Computed values

formula  space group  system  method  result  measured
Sr$_2$CuO$_4$(001)  I4/mmm, #139  thickness t = 6.1 Å  r²SCAN  surface formation energy 0.62 J m⁻²  -
KInS2  R-3m  neutral F interstitial, 28-atom cell  r²SCAN  computed largest energy gap near the Fermi level 2.386 eV; computed electronic gap between occupied and empty levels 0.000 eV  -
MoSSe  P-3m1, #164  2D form, 2 ML  HSE03  computed E$_g$ 1.60 eV  MoSSe (P3m1): optical gap 1.78 eV (film, 1 layer, 0 K, photoluminescence of the neutral exciton)
Y2H6P3F3  P321  neutral H vacancy, 42-atom cell  r²SCAN  net μ$_{spin}$ per cell 1 μ_B; maximum local spin moment 0.084 μ_B  -